Calculated properties

cubic Os3Ti4Sr8LiO24 [Pm-3m]; r²SCAN+U; density 6.37 g/cm³; states at Fermi level 0.053 per eV per atom
Y2Zn2TaN5 [Cmc21]; r2SCAN meta-GGA; net moment 0.0 μB per atom
hexagonal Sn2Mn3Li4O9 [P63cm]; r²SCAN+U; shear modulus 40 GPa; Young's modulus 105 GPa
Bi2O3 [P42]; r²SCANh; calculated least direct gap 4.18 eV; density 6.90 g/cm³; energy above competing phases 105 meV/atom [measured: Bi2O3 (α (bismite), P21/c): density = 9.371 g/cm³ (298 K, X-ray density); Bi2O3 (β, tetragonal, P-421c): band gap = 2.58 eV]
trigonal AlZn3As3 [P3m1]; r²SCAN+rVV10; energy of formation -0.3 eV per atom
orthorhombic VZn3O5 [Pmn21]; r²SCAN+U+rVV10 (remark: the magnetic order is undecided); net moment 0.0 μB per atom
hexagonal ZrHfO2 [P-6], (11-24) facet; r2SCAN meta-GGA; surface energy 1.8 J/m²
cubic ZnCdMn2 [Fm-3m]; r2SCAN meta-GGA; energy of formation 0.0 eV per atom
monoclinic Au2SbI [C2/m]; r²SCAN+rVV10; net moment 0.0 μB per atom
orthorhombic Ga4O3 [Pca21]; r2SCAN meta-GGA; volume 15 Å³ per atom
triclinic MoAu4Te4 [P1]; r²SCAN+rVV10; calculated band gap 0.0 eV
beta-Sn; the RPA on formation and cohesion (on r²SCAN's orbitals); cohesive energy by the RPA 3.27 eV per atom [measured: cohesive energy = 3.13 eV per atom (white tin, heat of sublimation)]
triclinic Ti3S4F [P1]; r²SCAN+rVV10; density 3.61 g/cm³; energy above competing phases 56 meV/atom; cohesive energy 5.44 eV/atom; states at Fermi level 0.42 per eV per atom
monoclinic Zr2HfN4 [C2/m]; r2SCAN meta-GGA; density 7.38 g/cm³; energy above competing phases 10 meV/atom; cohesive energy 7.09 eV/atom
Ti3BeO [Cmcm], (131) surface; r2SCAN meta-GGA; surface energy 2.2 J/m²
orthorhombic MnSrGeO5 [P212121]; r²SCAN+U; volume 11 Å³ per atom
trigonal Co3NiTe8 [P-3m1]; r2SCAN meta-GGA; shear modulus 18 GPa; Young's modulus 47 GPa
hexagonal TiU [P6/mmm], (10-14) facet; r2SCAN meta-GGA; work function 3.7 eV
Pt2TcO6 [P-31m]; r2SCAN meta-GGA (remark: with a gain too small to trust); twist of the spin spiral 487 ° per nm; period of the spin spiral 7 Å; angle from collinear of the spiral's nearest spins that turn 59 °
Sc2Ti3Sb2S12 [C2/m]; HSE06+D3; energy of formation -1.3 eV per atom
rhombohedral Sn6Ca [R-3m]; r2SCAN meta-GGA; net moment 0.0 μB per atom
monoclinic Co2MgO3 [C2/m]; r²SCAN+U; calculated least direct gap 3.09 eV
WPt3 [I4/mmm]; r2SCAN meta-GGA; bulk modulus 309 GPa
Mg2FeReO6 [R3]; r²SCAN+U; largest atomic moment 3.84 μB; magnetisation 0.34 T; size of the spin polarisation at Fermi level 100 %; lead of parallel spins over the best other order 53 meV per magnetic atom
orthorhombic VHfAg2O5 [Pbcn]; r²SCAN+U; energy of formation -2.1 eV per atom
monoclinic Bi2Pb2Pd5CoSe4 [C2]; r2SCAN meta-GGA; net moment 0.1 μB per atom
monoclinic Te2Br [C2/m]; diffusion Monte Carlo on cohesion (with LDA's fixed nodes); cohesive energy by diffusion Monte Carlo 2.10 eV per atom
triclinic SrO2 [P1]; r2SCAN meta-GGA; net moment 0.0 μB per atom
spinel Fe2MnO4 [Fd-3m]; r²SCAN+U+rVV10; net moment 0.7 μB per atom [measured: saturation moment per atom = 0.714 μB (spinel, 0 K)]
rhombohedral Fe2Cs3Br9 [R-3c]; r2SCAN meta-GGA; volume 34 Å³ per atom [measured: Fe2Cs3Br9 (P63/mmc): volume = 32.70 Å³/atom (299 K, diffraction)]
Mg2CrAu [P21/m]; r2SCAN meta-GGA; energy of formation -0.3 eV per atom
orthorhombic SnIr5VScB2 [Pmc21]; r2SCAN meta-GGA; energy of formation -0.6 eV per atom